First-principles data

At the PET-OMAD-S+D3(BJ) (machine-learned potential) level, Cs₂SnGeBr₃Cl₃ (Pmmm) (under biaxial strain of +3% in the (001) plane) shows a V/N of 33.4 A^3/atom.
At the CHGNet 0.3.0 (machine-learned potential) level, HfVO₄ (Cmmm) (under biaxial strain of -1.5% in the (001) plane) shows a V/N of 11.3 A^3/atom.
According to r2SCAN+rVV10, H₄NBr phase IV has a V/N of 10.5 A^3/atom. As measured, it has a volume of 10.67 Å³/atom (diffraction).
According to GFN1-xTB (tight binding), CuPt-type InGaP₂ has a V/N of 24.1 A^3/atom.
According to PBEsol+D3, CuAu-ordered AlInAs₂ (uniaxially strained by -0.8% along [110]) has a V/N of 24.8 A^3/atom.
At the MACE-MPA-0 (machine-learned potential) level, La₃NbO₇ (Cmcm) (uniaxially strained by -1.5% along [100]) shows a V/N of 15.2 A^3/atom. As measured, unstrained La3NbO7 (Cmcm) has a volume of 15.01 Å³/atom (diffraction).
At the PBE level, BeZn₂ (Amm2) (under biaxial strain of +1% in the (100) plane) shows a V/N of 12.8 A^3/atom.
At the PET-OMAD-S (machine-learned potential) level, Rb2MoO4 (C2/m) shows a V/N of 20.0 A^3/atom. Experimentally, Rb2MoO4 (C2/m) has a volume of 20.24 Å³/atom (diffraction).